DFT results

vdW-DF2 gives C15 CeAl<sub>2</sub> a unit-cell parameter a of 8.124 Å. In the lab, CeAl2 (Fd-3m) shows a = 8.11 Å (MgCu2 (C15) type, X-ray diffraction).
B3LYP gives trigonal Zn<sub>3</sub>In<sub>2</sub>S<sub>6</sub> [P3m1, trigonal] a unit-cell parameter a of 3.948 Å and a c lattice constant of 18.646 Å. When Zn3In2S6 (P3m1) is measured, a = 3.87, c = 18.9 Å (X-ray diffraction).
optB86b-vdW gives tetragonal Zr<sub>2</sub>Co [I4/mcm, tetragonal] a unit-cell parameter a of 6.287 Å and a c lattice constant of 5.452 Å. Experiment gives it a = 6.367, c = 5.513 Å (CuAl2 type).
LDA predicts that YAB (YAl3(BO3)4) [R32] has a unit-cell parameter a of 9.227 Å and a c lattice constant of 7.115 Å. When it is measured, a = 9.295 Å.
optB88-vdW gives trigonal EuCd<sub>2</sub>P<sub>2</sub> [P-3m1, trigonal] a unit-cell parameter a of 4.357 Å and a c lattice constant of 7.056 Å. In the lab, it shows a = 4.325, c = 7.177 Å (trigonal CaAl2Si2-type, 298 K, XRD).
LDA predicts that half-Heusler TiCoSn has a unit-cell parameter a of 5.813 Å. Experimentally, TiCoSn (F-43m) has a = 6.009 Å (diffraction).
r²SCAN+D4 gives hexagonal YInO<sub>3</sub> [P6<sub>3</sub>cm, hexagonal] a unit-cell parameter a of 6.274 Å and a c lattice constant of 12.248 Å. When YInO3 (P63cm) is measured, a = 6.273, c = 12.256 Å (powder X-ray diffraction).
B3LYP gives BaEr2ZnO5 [Pnma] a unit-cell parameter a of 12.348 Å, a unit-cell parameter b of 5.717 Å and a c lattice constant of 7.107 Å. When BaEr2ZnO5 (Pnma) is measured, a = 12.262, b = 5.681, c = 7.032 Å (diffraction, on the paper's own axes).
r²SCAN+D4 predicts that C15 HfCo<sub>2</sub> has a unit-cell parameter a of 6.877 Å. Experimentally, HfCo2 (Fd-3m) has a = 6.918 Å (C15 Cu2Mg type).
rVV10 predicts that PtHg [P4/mmm] has a unit-cell parameter a of 3.060 Å and a c lattice constant of 3.996 Å. When it is measured, a = 2.971, c = 3.825 Å (diffraction).
PBE predicts that tetragonal YB<sub>4</sub> [P4/mbm, tetragonal] has a unit-cell parameter a of 7.103 Å and a c lattice constant of 4.021 Å. Experimentally, it has a = 7.111, c = 4.017 Å.
B3LYP gives TlHgCl3 [Pnma] (remark: it relaxed far from the starting structure) a unit-cell parameter a of 10.462 Å, a unit-cell parameter b of 4.635 Å and a c lattice constant of 14.657 Å. In the lab, it shows a = 9.16, b = 4.355, c = 14.04 Å (powder X-ray diffraction, on the paper's own axes).